Task: estimate the DFT (PBEsol) result for Fe4Sr4O11 (space group Cmmm) (-3% [001] uniaxial strain).
Answer: density of states within about 0.4 eV of the Fermi level 0.392 states/eV per atom, spin polarisation near the Fermi level -30.30 %, largest spin moment on one atom 2.688 μB, energy relative to the unstrained cell 8.226 meV/atom and uniaxial stress, positive in tension -7.781 GPa
In experiments on unstrained Fe4Sr4O11 (Cmmm), the ordered moment is 3.55 μB (for Fe, the largest, as the other Fe site stays paramagnetic).